First-principles data

Experimentally, Fe3Ge (P63/mmc) has an ordered moment of 2 μB (hexagonal kagome, Mn3Sn type, for Fe).
Q: What does revTPSS give for epsilon-Fe3Ge?
A: The average DOS within approximately ±0.2 eV of the Fermi level is 0.549 states/eV per atom, the spin polarization P close to the Fermi level is -23.14 % and the maximum spin magnetic moment on a single atom is 2.172 Bohr magnetons.